Computed values

HSE06@PBE predicts that a neutral vacant tellurium site (next to 3 Ge and 3 Y) in Ge₂Y₂Te₅ (No. 164) (36-atom host supercell) (remark: doubtful) has a calculated largest gap near EF of 1.068 eV. DFT (PBE) gives the (10-10) surface of Ga3ScAl2N6 (P31m) (14.5 Å film) a CBM depth below vacuum of 3.44 eV. DFT (PBEsol) gives a (100)-oriented GdFeO3-type ZrBaS₃ surface (14.2 Å thick film) an ionization potential of 5.96 eV. DFT (PBEsol) gives IrGe (No. 62) a calculated bandgap energy of 0.00 eV. When it is measured, the band gap is 0 eV (B13, MnP type, a metal, no gap). DFT (r2SCAN) gives Al₂Ga₂PAs₃ (No. 115) a cell parameter a of 3.980 angstrom and a c-axis lattice parameter of 11.21 angstrom. WC predicts that a (101)-oriented CuO surface (No. 131) (5.1 Å thick film) has an electronic DOS in a window of about ±0.2 eV centered on the Fermi energy of 0.650 states/eV per atom. DFT (PBE) predicts that PbAu₂P₂ (No. 63) has a cell parameter a of 3.306 angstrom, a unit-cell edge length b of 11.55 angstrom and a c-axis lattice parameter of 11.34 angstrom. Experiment gives it a = 3.236, b = 11.371, c = 11.218 Å (X-ray diffraction, on the paper's own axes). DFT (PBE) gives a (001)-oriented B1 HfC surface (13.8 Å thick film) (remark: doubtful: it includes the strain energy of another functional's geometry) a surface energy γ of 1.74 J m⁻². Experimentally, HfC (phase not stated) has a mean surface energy of 1.825 J/m² (1773 K, multiphase equilibrium). SevenNet-0 (machine-learned potential) gives CdHgSTe (R3m) an average volume per atom of 31.6 Å^3/atom. DFT (LDA) predicts that a (100)-oriented Ni₂CoSi₆ surface (No. 71) (7.6 Å thick film) has an E_vac − EF of 5.08 eV. DFT (r2SCAN) predicts that a (112̄0)-oriented WSiC₂ surface (No. 160) (9.3 Å thick film) (remark: doubtful: it includes the strain energy of another functional's geometry) has a surface energy γ of 2.07 J m⁻². SCAN gives CsCl-type RuSi (remark: doubtful) an electronic DOS in a window of about ±0.2 eV centered on the Fermi energy of 0.106 states/eV per atom. DFT (r2SCAN) gives LuYS₃ (No. 155) a mass density of 4.865 g/cm³, a mean nearest-neighbour distance of 2.680 angstrom, a cell parameter a of 6.810 angstrom, a c-axis lattice parameter of 18.36 angstrom and an average bond length from S to its 4 closest atoms of 2.719 angstrom. DFT (PBEsol) gives ScBS₃ (No. 119) a cell parameter a of 3.401 angstrom, a c-axis lattice parameter of 14.65 angstrom, a mass density of 2.978 g/cm³, a mean nearest-neighbour distance of 2.170 angstrom and a shortest interatomic distance of 2.013 angstrom. SevenNet-l3i5 (machine-learned potential) predicts that Ga₄In₂As₅P (No. 8) has a compression modulus of 56 GPa. DFT (LDA) predicts that Sb6Se2Te7 (C2/m) (remark: doubtful: the gap is so narrow that the bands may be crossed or inverted) has a calculated bandgap energy of 0.11 eV.